DFT results

As measured, HgS (F-43m) has an optical gap of 0.54 eV (film, absorption edge from transmission and reflection). At the PBEsol+D3 level, β-mercuric sulfide [F-43m] shows a calculated E_gap of 0.0 eV.
According to r2SCAN, AlInGa4P4As2(010) [Cm] (d_slab = 17.8 Å) has an ionization potential of 5.4 eV.